Calculated properties

When unstrained Mn3Ga (I4/mmm) is measured, the ordered moment is 2 μB (powder, for Mn, neutron diffraction).
Task: estimate the GGA-PBE result for cubic Mn$_3$Ga (space group Fm$\bar{3}$m, #225) ((001)-plane biaxial strain: -1%) (remark: not the ground state).
Answer: Fermi-surface average of v$_F$ 1.494 10⁵ m/s, maximum site-projected spin moment 1.315 Bohr magnetons, strain energy 0.574 meV atom⁻¹ and mean biaxial stress (tension positive) -0.828 GPa

Q: What does GGA-PBEsol give for orthorhombic WTi$_3$O$_8$ (space group Cmmm, #65)?
A: The maximum site-projected spin moment is 0.062 Bohr magnetons.

Task: estimate the r2SCAN meta-GGA result for monoclinic ZrTaNb$_4$N$_6$ (space group C2/m, #12) (under an applied pressure of 5 GPa).
Answer: average volume per atom 10.8 Å3/atom

Q: What does GGA-PBEsol give for a sheet of SnGeSe2 (+3.2% uniaxial strain in its plane, at right angles to a shortest lattice vector)?
A: The resulting in-plane strain in the transverse direction is -1.530 %.

Task: estimate the non-SCC DFTB (tight binding) result for α-quartz SiO$_2$ (space group P3$_2$21, #154) (under uniaxial strain of +3% in the [0001] direction, other dimensions fixed).
Answer: strain energy 2.306 meV atom⁻¹ and uniaxial stress σ (positive in tension) 1.997 GPa

Q: What does r²SCAN+D3(BJ) give for Ga4TeSe3 (space group P-3m1) (+6.75% shear strain between [11-20] and [0001])?
A: The mean distance to the closest neighbouring atom is 2.466 Å, the shortest bond length from Ga to its first coordination sphere is 2.417 Å and the first-shell Ga bond distance (max.) is 2.603 Å.

Task: estimate the LAK result for rhombohedral Y$_2$PbSnO$_6$ (space group R$\bar{3}$, #148) (remark: doubtful).
Answer: m$_h$* (harmonic average over directions) 8.359 m_e

Q: What does PET-OMat-S (machine-learned potential) give for monoclinic FePt$_3$Ni$_2$ (space group P2/m, #10)?
A: The B$_0$ is 163 GPa.

Task: estimate the PW91 result for trigonal LiSrLaHf$_3$O$_9$ (space group P3m1, #156) (remark: doubtful: it includes the strain energy of another functional's geometry).
Answer: ΔH$_f$ -3.25 eV atom⁻¹

Q: What does GW (G0W0@PBE) give for tetragonal Ga$_2$AlAs$_3$ (space group I$\bar{4}$m2, #119)?
A: The calculated smallest direct gap is 1.712 eV.

Q: What does r2SCAN meta-GGA give for a nanosheet of TaMoSe$_3$Te (-2% in-plane biaxial strain) (remark: doubtful)?
A: The electron work function is 5.50 eV.

Q: What does GGA-PBEsol give for tetragonal MnFeNi$_2$ (space group P4/mmm, #123) (remark: not the ground state; without LO-TO splitting)?
A: The highest Γ-point phonon frequency is 311 1/cm.